{"compound": "ordered Sr0.5Ca0.5Mg2", "space_group": "#186", "system": "biaxial ε_∥ = -3%, (0001) plane", "method": "PBEsol", "a-axis lattice constant [angstrom]": 6.120, "cell parameter along the c axis [angstrom]": 10.34, "volumetric mass density [g/cm^3]": 2.228, "average nearest-neighbor distance [angstrom]": 3.235, "shortest Mg–neighbor distance in the first coordination shell [angstrom]": 3.033, "distance from magnesium to the furthest atom in its first coordination sphere [angstrom]": 3.148}
{"compound": "delta-GaSe", "space_group": "#186", "system": "biaxial ε_∥ = +3%, (0001) plane", "method": "MACE-MPA-0+D3(BJ) (machine-learned potential)", "E_strain [meV atom⁻¹]": 13.94, "mean biaxial stress (tension positive) [GPa]": 2.887}
{"compound": "S4TaW", "system": "free-standing 2D crystal", "method": "PBEsol", "a-axis lattice constant [angstrom]": 3.232, "lattice parameter b [angstrom]": 5.614, "average nearest-neighbor distance [angstrom]": 2.416, "height difference Δz between the highest and lowest atoms [angstrom]": 3.126}
{"compound": "BaCa2O12SrTi4", "space_group": "#139", "system": "+3% equibiaxial strain in (001), other strain components zero", "method": "r²SCAN", "E_strain [meV atom⁻¹]": 27.73, "mean biaxial stress (tension positive) [GPa]": 11.49}
{"compound": "Fe3MnNd2Si4", "space_group": "#115", "method": "PBE", "a-axis lattice constant [angstrom]": 3.988, "cell parameter along the c axis [angstrom]": 10.04}
{"compound": "SSeW", "space_group": "#187", "experiment": "SSeW (alloy, P63/mmc): optical gap = 1.77 eV (1 layer, micro-photoluminescence peak)", "method": "r²SCAN", "calculated lowest direct band-gap energy E_dir [eV]": 1.652}
{"compound": "zinc-blende BP", "experiment": "band gap = 2.0 eV (300 K)", "method": "PBEsol", "calculated band gap [eV]": 1.1}
{"compound": "HfO8TiZr2", "space_group": "#6", "system": "biaxial ε_∥ = +3%, (001) plane", "method": "PBE", "hole conductivity effective mass (directional harmonic mean) [m_0]": 2.633, "E_strain [meV atom⁻¹]": 10.12, "mean biaxial stress (tension positive) [GPa]": 2.649}
{"compound": "BiCsF6", "space_group": "#148", "system": "+1.8% [1-100]/[0001] shear strain", "method": "PBE", "average nearest-neighbor distance [angstrom]": 2.184, "shortest Cs–neighbor distance in the first coordination shell [angstrom]": 3.185, "distance from cesium to the furthest atom in its first coordination sphere [angstrom]": 3.448}
{"compound": "Co3Ni5Si8", "space_group": "#6", "method": "SevenNet-l3i5 (machine-learned potential)", "E_f [eV/atom]": -0.5}
{"compound": "Ga2Pt3Zn3", "space_group": "#25", "method": "PET-OMat-S (machine-learned potential)", "E_f [eV/atom]": -0.4}
{"compound": "hexagonal La2O2S", "space_group": "#164", "system": "biaxial ε_∥ = -0.75%, (0001) plane", "method": "RPBE", "remark": "without LO-TO splitting", "highest phonon wavenumber at q = 0 (without LO–TO splitting) [cm⁻¹]": 386}
{"compound": "Br3Cl3Na2Te", "space_group": "#160", "method": "PBEsol", "E_f [eV/atom]": -1.1}
{"compound": "1T-S2Ti", "space_group": "#164", "system": "biaxial ε_∥ = +1%, (0001) plane", "method": "LDA", "wavenumber of the lowest-lying optical phonon at the Brillouin zone centre (negative if imaginary) [cm⁻¹]": 179.7}
{"compound": "Nb3O8V", "space_group": "#65", "system": "uniaxially strained by -3% along [010]", "method": "LDA+U", "remark": "not the ground state", "average DOS within approximately ±0.4 eV of the Fermi level [states/eV per atom]": 0.457, "DOS spin polarization near E_F [%]": 10.62, "maximum site-projected spin moment [Bohr magnetons]": 2.152}
{"compound": "W3O5Se4", "space_group": "Amm2", "system": "at 2 GPa", "method": "rev-vdW-DF2", "atomic volume [Å^3/atom]": 21}